When NbMo$_3$Se$_8$ (niobium molybdenum selenide) in No. 187 is calculated with r²SCAN, the density of states within about 0.4 eV of the Fermi level is 0.207 states/eV per atom.
We ran LDA on AlIn$_5$P$_4$As$_2$ in No. 156 and found that its hole mass (harmonic mean over directions) is 0.112 m_e.
When orthorhombic-II ZrO$_2$ is calculated with GGA-PBEsol, the calculated smallest direct gap is 2.831 eV. As measured, ZrO2 (monoclinic, P21/c) has a smallest direct gap of 5.3 eV (electron energy loss spectroscopy).
When Ba$_2$ScBiO$_6$ (barium scandium bismuth oxide) in No. 123 is calculated with SevenNet-l3i5 (machine-learned potential), the bulk modulus is 111 GPa.
We ran rSCAN on antifluorite Li2Te in Fm-3m (+2.25% uniaxial strain along [001], other dimensions held) (remark: without LO-TO splitting) and found that its top optical phonon is 295 cm⁻¹.
We ran LDA on Cu$_2$TiWO$_6$ (copper titanium tungsten oxide) in No. 148 (remark: doubtful: it includes the strain energy of another functional's geometry) and found that its energy of formation is -2.12 eV per atom.
When tetragonal BiOBr (+0.75% uniaxial strain along [100]) is calculated with r²SCAN+D3(BJ), the mean electron mass is 0.37 electron masses.
We ran GGA-PBEsol on carobbiite (KF) (-2% uniaxial strain along [001]) and found that its static permittivity is 5.9. Measurements on unstrained KF (Fm-3m) find a static permittivity of 5.11 (4.2 K).
When Pt$_2$Sn$_2$S$_7$Se in No. 156 (-1.5% biaxial strain in the (0001) plane) is calculated with PET-OMAD-S+D3(BJ) (machine-learned potential) (remark: doubtful: it relaxed to a cell whose proportions differ from the given one's by over 8%), the energy relative to the unstrained cell is 3.990 meV/atom and the mean in-plane stress, positive in tension is -2.307 GPa.
We ran LDA (VWN) on the Os-Fe-Sn compound Os$_2$FeSn in No. 225 and found that its density of states within about 0.2 eV of the Fermi level is 1.124 states/eV per atom, its mean Fermi velocity is 2.706 10⁵ m/s, its spin polarisation near the Fermi level is 9.03 % and its largest spin moment on one atom is 2.787 μB.
When BaPt5 in P6/mmm (+1% biaxial strain in the (11-20) plane) is calculated with AM05, the density of states within about 0.2 eV of the Fermi level is 0.643 states/eV per atom.
When SnGe$_2$O$_6$ in No. 5 is calculated with GGA-PBEsol, the energy of formation is -1.60 eV per atom.
We ran GGA-PBE on the Zn-Cu compound Zn$_2$Cu in No. 227 and found that its calculated band gap is 0.00 eV.
We ran GGA-PBE on tetragonal Ba2SnRuO6 in P4/mmm, #123 and found that its spin polarisation near the Fermi level is -21.38 %.
We ran PET-OMat-S+D3(BJ) (machine-learned potential) on SiSe$_2$ in No. 152 and found that its volume is 24.5 Å³ per atom. As measured, SiSe2 (Ibam) has a volume of 28.25 Å³/atom (diffraction).
We ran PET-OMat-S (machine-learned potential) on L12 SnPt$_3$ (at 4 GPa) and found that its volume is 16.4 Å³ per atom. Experimentally, SnPt3 (Pm-3m) at ambient pressure has a volume of 16.00 Å³/atom (diffraction).
When NbZrO$_4$ (niobium zirconium oxide) in No. 115 is calculated with TPSS, the calculated band gap is 0.00 eV.
We ran GGA-PBEsol on Al$_8$P$_4$Sb$_3$As in No. 160 (-3% biaxial strain in the (0001) plane) and found that its energy relative to the unstrained cell is 20.93 meV/atom and its mean in-plane stress, positive in tension is -4.815 GPa.
We ran PBEsol+U on KBiTi2O6 in C2/m (on the lattice of KBiZr2O6) and found that its hole mass (harmonic mean over directions) is 0.748 m_e.
When Al$_2$ZnO$_4$ spinel in No. 227 is calculated with GGA-PBEsol, the lowest optical phonon at the zone centre (negative if imaginary) is 188.9 cm⁻¹, the mean electronic relative permittivity is 3.456, the long-wavelength refractive index (mean over directions) is 1.859 and the birefringence (extraordinary less ordinary index) is 0.000. Experimentally, it has a refractive index of 1.8 (gahnite, at 589 nm, approximate value).
We ran PBE0 on wurtzite CdTe in P63mc (+2% biaxial strain in the (11-20) plane, other dimensions held) and found that its calculated smallest direct gap is 1.928 eV. When CdTe (wurtzite, P63mc) is measured, the band gap is 1.53 eV (nanostructure, micro-photoluminescence).
When Rb3NbO8 in I-42m is calculated with LDA (remark: doubtful), the hole mass (harmonic mean over directions) is 4.324 m_e.
We ran PET-OMat-S (machine-learned potential) on the La-Y-Au-Bi compound LaYAu$_2$Bi$_4$ in No. 99 and found that its shear modulus (Hill average) is 17.76 GPa, its Young's modulus (Hill average) is 48.19 GPa, its elastic constant C11 is 81.54 GPa, its elastic constant C12 is 41.30 GPa, its elastic constant C13 is 47.37 GPa and its elastic constant C33 is 71.03 GPa.
When Au$_2$Sr$_2$SiGe in No. 25 (on the lattice of Sr2Cu2SiGe) is calculated with GGA-PBEsol, the mean distance to the nearest neighbour is 2.655 Å and the mean distance from the Au site to its 3 nearest neighbours is 2.369 Å.
When Ta$_2$O$_5$ (tantalum oxide) in No. 55 is calculated with mBJ, the mean electron mass is 0.81 electron masses.
We ran GGA-PBEsol on WSn$_2$TeS$_8$ in No. 25 (remark: doubtful: the cells may differ in a second way, such as a distortion that only some of them made, so their differences needn't come from the stated change) and found that its energy of formation is -0.13 eV per atom.
We ran rev-vdW-DF2 on ordered Cd$_{0.5}$Zn$_{0.5}$O in No. 47 and found that its density is 7.048 g/cm³, its mean distance to the nearest neighbour is 2.141 Å, its lattice constant a is 2.862 Å, its lattice constant b is 3.093 Å, its lattice constant c is 5.583 Å and its mean distance from the Cd site to its 4 nearest neighbours is 2.514 Å.
We ran GGA-PBEsol on Nb$_2$BiTaLi$_4$O$_{12}$ in No. 146 and found that its lattice constant a is 5.176 Å, its lattice constant c is 27.80 Å, its density is 6.144 g/cm³, its mean distance to the nearest neighbour is 1.950 Å, its shortest distance from Li to its first shell of neighbours is 1.957 Å and its longest distance from Li to its first shell of neighbours is 2.253 Å.
When InGaP2 in P3m1 is calculated with r²SCAN+rVV10, the elastic constant C33 is 171.2 GPa and the elastic constant C44 is 34.44 GPa.
We ran MACE-MPA-0 (machine-learned potential) on SnGeSi$_{10}$ in No. 8 (-1.2% biaxial strain in the (010) plane) and found that its energy relative to the unstrained cell is 3.223 meV/atom and its mean in-plane stress, positive in tension is -1.986 GPa.
When LiYTe$_2$ (lithium yttrium telluride) in No. 160 is calculated with r²SCAN, the lowest optical phonon at the zone centre (negative if imaginary) is 25.32 cm⁻¹.
When the Pd-Ag compound PdAg$_3$ in No. 139 (+3% uniaxial strain along [001]) is calculated with GGA-PBE, the lowest optical phonon at the zone centre (negative if imaginary) is 107.5 cm⁻¹.